Q: What does DFT (PBEsol) give for MnFeCo6 in P4/mmm?
A: The volume is 10.4 Å³ per atom.

Q: What does DFT (r2SCAN) give for BeO in P4_2/mnm (-2% equibiaxial strain in (001))?
A: The volume is 6.9 Å³ per atom.
Experiment gives unstrained BeO (P42/mnm) a volume of 6.97 Å³/atom (diffraction).

Q: What does GFN1-xTB (tight binding) give for rock-salt InN in Fm-3m (at 12 GPa)?
A: The volume is 13.2 Å³ per atom.
Measurements on InN (P63mc) at ambient pressure find a volume of 15.39 Å³/atom (diffraction).

Task: estimate the DFT (PBE) result for Li2NiO8W2 in P-1 (+1% equibiaxial strain in (010)).
Answer: volume 10.7 Å³ per atom
As measured, unstrained Li2NiO8W2 (P-1) has a volume of 10.34 Å³/atom (diffraction).

Task: estimate the PET-MAD-S 1.6+D3(BJ) (machine-learned potential) result for InGaAsSb in Pmm2.
Answer: volume 28.1 Å³ per atom

Task: estimate the WC result for HfO4Zr in P-4m2.
Answer: volume 11.0 Å³ per atom

Task: estimate the DFT (r2SCAN) result for A15 IrTi3 (-3% equibiaxial strain in (111)).
Answer: volume 15.3 Å³ per atom
Experimentally, unstrained IrTi3 (Pm-3n) has a volume of 15.71 Å³/atom (diffraction).

Q: What does DFT (r2SCAN) give for rutile MoO2 in P42/mnm (remark: doubtful: the cells may be in different spin or electronic states, so their differences needn't come from the stated change)?
A: The volume is 11.4 Å³ per atom.
In experiments on it, the volume is 11.02 Å³/atom (diffraction).